Simulation summary

compound, space group, system, functional, remark, result, measured
GaIn2BN4, Cm, -, DFT (PBE), -, electron band mass 0.09 m_0, -
InAlN2, P3m1, +1.5% uniaxial strain along [1-100], DFT (PBEsol), without LO-TO splitting, top zone-centre optical mode 702 1/cm, -
ZrTi3Si2Ge2, Pm, -, DFT (PBE), doubtful: it includes the strain energy of another functional's geometry, heat of formation -0.69 eV atom⁻¹, -
Ba3HfZr2O9, P4/mmm, -, SevenNet-l3i5 (machine-learned potential), -, heat of formation -3.28 eV atom⁻¹, -
SnOS, P213, +1% uniaxial strain along [110], rev-vdW-DF2, doubtful: it includes the strain energy of another functional's geometry, strain-induced change in total energy 0.563 meV per atom, -
GeHf2N4, R3m, -, DFT-LDA, -, direction-averaged hole mass m_h (harmonic mean) 0.817 m_0, -
Ge2N2O, Cc, -, CHGNet 0.3.0 (machine-learned potential), -, V/N 13.6 Å³/atom, Ge2N2O (Cmc21): volume = 13.68 Å³/atom (diffraction)
Ga3AlP4, P3m1, -, WC, -, calculated E_g (direct) 1.488 eV, -
Fe2P-type dinickel phosphide, -, -, MACE-MPA-0 (machine-learned potential), -, V/N 11.1 Å³/atom, volume = 11.17 Å³/atom (diffraction)
EuAl2Sb4, Pnma, -, PBE+U, -, a-axis lattice constant 9.910 angstrom; lattice parameter b 4.360 angstrom; c-axis lattice parameter 19.68 angstrom, -
Ti3Ta3C4Si2, P3m1, -, DFT (PBEsol), -, heat of formation -0.78 eV atom⁻¹, -
silicon carbide (SiC), Cm, +1.6% uniaxial strain along [010], DFT-LDA, -, N(E) within ~0.2 eV of E_F 0.205 states/eV per atom, -
GaBNAs, P-6m2, at 1.5 GPa, r2SCAN+rVV10, -, V/N 16.4 Å³/atom, -
AuNiSn2, R3, -, PET-OMat-S (machine-learned potential), without LO-TO splitting, top zone-centre optical mode 225 1/cm, -
wurtzite beryllium oxide, P63mc, -, MACE-MPA-0 (machine-learned potential), -, minimum optical phonon frequency ω_min at the Γ point (imaginary modes negative) 304.9 1/cm, -
Sr2PbSnO6, Fm-3m, -, DFT (r2SCAN), -, V/N 14.3 Å³/atom, -
lonsdaleite (C), P63/mmc, -, GFN1-xTB (tight binding), -, bulk modulus B 529 GPa, "C (cubic, Fd-3m): bulk modulus = 442 GPa (298 K)"
Ga4Te2SeS, P3m1, -, PBE+D3(BJ), -, V/N 26.4 Å³/atom, -
ScFeF5, Cmcm, -, PBE+U, -, a-axis lattice constant 3.933 angstrom; lattice parameter b 10.43 angstrom; c-axis lattice parameter 10.14 angstrom, -
Na2PO8Cl, P3, -1.5% uniaxial strain along [0001], RPBE, doubtful: it relaxed to a cell whose proportions differ from the given one's by over 8%, strain-induced change in total energy 0.339 meV per atom; uniaxial stress σ (positive in tension) -0.234 GPa, -
CdSb-type zinc monoantimonide, -, +2% uniaxial strain along [100], MACE-MPA-0+D3(BJ) (machine-learned potential), without LO-TO splitting, top zone-centre optical mode 202 1/cm, "unstrained ZnSb (orthorhombic, Pbca): highest zone-centre phonon = 195 cm⁻¹ (single crystal, infrared reflectivity)"
SiGe, Pm, -, SevenNet-0 (machine-learned potential), -, V/N 22.0 Å³/atom, -
hcp hafnium, -, -, DFT (PBEsol), -, "N(E) within ~0.2 eV of E_F 0.792 states/eV per atom; intraband plasma frequency ω_p (isotropic average) 4.248 eV; ħω_p,ab 4.161 eV; c-axis Drude plasma frequency 4.418 eV; ρ_0λ averaged over transport directions 13.55 10⁻¹⁶ Ω m²; ρλ perpendicular to the c-axis 15.09 10⁻¹⁶ Ω m²", -
Ga2AlSbAs2, Pm, -, GW (G₀W₀@PBEsol), -, calculated E_g (direct) 0.881 eV, -
YGa2, P6/mmm, -, PW91, -, Debye temperature derived from elastic moduli 350.9 K, -
aluminum nitride (AlN), Fm-3m, at 6 GPa, PW91, -, V/N 8.3 Å³/atom, AlN (P63mc) at ambient pressure: volume = 10.43 Å³/atom (diffraction)
BaSrSbCl, P4/mmm, -, DFT (r2SCAN), -, minimum optical phonon frequency ω_min at the Γ point (imaginary modes negative) 28.37 1/cm, -
VNb2N3, C2/m, -, DFT (r2SCAN), -, calculated bandgap 0.00 eV, -
B2 MnZn, Pm-3m, -, DFT-LDA, -, V/N 12.2 Å³/atom, volume = 14.47 Å³/atom (diffraction)
SnSSe, P-3m1, "-2.4% biaxial strain in the (0001) plane, other dimensions held", PBE0@PBE, -, calculated bandgap 1.95 eV, "SnSSe (alloy, P-3m1): band gap = 1.59 eV (nanostructure, diffuse reflectance)"
MnNiSSe, Pmc21, -1% uniaxial strain along [100], DFT (PBEsol), -, a-axis lattice constant 3.687 angstrom; lattice parameter b 5.625 angstrom; c-axis lattice parameter 6.545 angstrom; crystal density 5.497 g/cm³; average nearest-neighbor distance ⟨d_NN⟩ 2.207 angstrom; minimum first-shell distance around Se 2.347 angstrom, -
K2TaVO6, Fm-3m, -, DFT (PBEsol), -, modulus of rigidity (Hill average) 114.7 GPa; E_VRH 287.6 GPa; C11 354.2 GPa; C12 115.6 GPa; C44 111.7 GPa, -